Calculated properties

1. Pb2HfTiO6 (P4/mmm): SevenNet-l3i5 (machine-learned potential) bulk elastic modulus 169 GPa
2. vanadium indium nitride V3InN4 (Pm-3m, No. 221): MACE-MPA-0 (machine-learned potential) (remark: not the ground state) bulk elastic modulus 221 GPa
3. indium gallium nitride InGaN2 (P-4m2, No. 115): DFT (LDA) bulk elastic modulus 170 GPa
4. PbZnSTe (R3m, No. 160): DFT (LDA) (remark: doubtful: it relaxed to a cell whose proportions differ from the given one's by over 8%) bulk elastic modulus 66 GPa
5. Be5CdS3Te3 (P3m1, No. 156): PET-OMAD-S (machine-learned potential) bulk elastic modulus 65 GPa
6. intermetallic NiCd3 (Pm-3m, No. 221), lattice fixed to that of PdCd3: DFT (PBE) bulk elastic modulus 68 GPa
7. yttrium lutetium gallium nitride Y2Lu5GaN8 (P4/mmm, No. 123): DFT (PBEsol) bulk elastic modulus 179 GPa
8. α-tin monosulfide (Pnma, No. 62): DFT (LDA) bulk elastic modulus 42 GPa; vs experimental value: bulk modulus 36.6 GPa (synchrotron powder XRD under pressure)